Computed values

PET-OMAD-S (machine-learned potential) predicts that Sn3Ge11 [R3m] (remark: without LO-TO splitting) has a highest zone-center phonon of 271 cm⁻¹. r2SCAN+rVV10+SOC gives As2S2Se [R-3m] a formation energy of -0.09 eV per atom. PBEsol predicts that ordered Ba$_{0.5}$Ca$_{0.5}$F [R$\bar{3}$m, no. 166] has a volume of 25.8 Å³ per atom. r2SCAN gives CuPdCa$_{2}$P$_{2}$ [P$\bar{6}$m2, no. 187] a density of states within about 0.2 eV of the Fermi level of 0.199 states/eV per atom, a Drude plasma energy (mean over directions) of 3.967 eV, a Drude plasma energy (in the basal plane) of 4.859 eV, a Drude plasma energy (along c) of 0.105 eV, a resistivity times mean free path, ρλ (mean over directions) of 26.15 10⁻¹⁶ Ω m² and a resistivity times mean free path, ρλ (in the basal plane) of 17.44 10⁻¹⁶ Ω m². LC-ωPBE predicts that CdMg$_{2}$CaO$_{4}$ [Cmmm, no. 65] (remark: doubtful: it includes the strain energy of another functional's geometry) has an energy of mixing from Mg3CdO4 and Ca3CdO4 in the Cmmm structure of 113.7 meV/atom. HSE06 gives AlCd [P-3m1] (2 + 2 superlattice) a volume of 20.0 Å³ per atom. vdW-DF-cx predicts that Ta$_{3}$S$_{2}$ [I4/mmm, no. 139] (remark: without LO-TO splitting) has a highest zone-center phonon of 297 cm⁻¹. r2SCAN gives Cd$_{2}$BaCs$_{2}$Se$_{4}$ [C2/m, no. 12] (uniaxial [100] strain of +1.2%) a longest distance from Ba to its first shell of neighbours of 3.863 Å and a mean transverse strain of -0.199 %. r2SCAN+SOC predicts that Zn$_{2}$Pd$_{2}$MgBa [P$\bar{3}$m1, no. 164] (+1% isotropic strain within the (11$\bar{2}$0) plane) has a volume of 21.7 Å³ per atom. PET-OMAD-S (machine-learned potential) gives TiAu4Zn3 [P4/mmm] a formation energy of -0.28 eV per atom. vdW-DF-C09 predicts that α-aluminum fluoride has a formation energy of -3.62 eV per atom. Experiment gives it a formation enthalpy of -360.5 kcal/mol. HSE06 gives AuK$_{5}$I$_{4}$ [C2/m, no. 12] a calculated band gap of 3.93 eV. r2SCAN+D3(BJ) gives InAlSi$_{2}$S$_{6}$ [Cm, no. 8] (uniaxial [100] strain of +2.4%) (remark: without LO-TO splitting) a highest zone-center phonon of 581 cm⁻¹. HSE06 predicts that Ge5SSe3Te [R3m] has a calculated band gap of 0.67 eV. GFN1-xTB (tight binding) predicts that 2H-tungsten disulfide [P6$_{3}$/mmc, no. 194] (uniaxial [11$\bar{2}$0] strain of +2.25%) has a volume of 17.3 Å³ per atom. Experiment gives unstrained WS2 (P63/mmc) a volume of 17.68 Å³/atom (diffraction). r2SCAN predicts that GaCdSbTe [R3m, no. 160] (remark: without LO-TO splitting) has a highest zone-center phonon of 206 cm⁻¹. PBEsol gives ZnCd$_{2}$MgO$_{4}$ [Pm, no. 6] a calculated band gap of 0.49 eV. PET-MAD-S 1.6 (machine-learned potential) predicts that HfZr2N2 [Immm] has a shear modulus (Hill average) of 113.5 GPa, a Young's modulus (Hill average) of 278.7 GPa, a Poisson's ratio (Hill average) of 0.228, a longitudinal speed of sound in a polycrystal of 6.012 km/s, a transverse speed of sound in a polycrystal of 3.568 km/s and an elastic Debye temperature of 482.5 K. PET-OMat-S (machine-learned potential) gives KAlSbH [R3m] an elastic constant C44 of 6.56 GPa, a Poisson's ratio (Hill average) of 0.282, a longitudinal speed of sound in a polycrystal of 3.732 km/s, a transverse speed of sound in a polycrystal of 2.055 km/s and an elastic Debye temperature of 228.1 K. HSE06 predicts that Eu$_{2}$O$_{2}$Se [P$\bar{3}$m1, no. 164] (uniaxial [11$\bar{2}$0] strain of -3%) has a magnetic moment of 2.40 μB per atom. r2SCAN+D3(BJ)-ATM gives FrAgCu2Te2 [C2/m] a volume of 36.0 Å³ per atom. r2SCAN predicts that Ir5Al4Ge [P4/mmm] has a lowest optical phonon at the zone centre (negative if imaginary) of 22.45 cm⁻¹. PBEsol predicts that SnIrV [F$\bar{4}$3m, no. 216] (remark: doubtful) has a hole mass (harmonic mean over directions) of 0.423 m_e. LDA predicts that ScPdP [F-43m] has a formation energy of -1.13 eV per atom.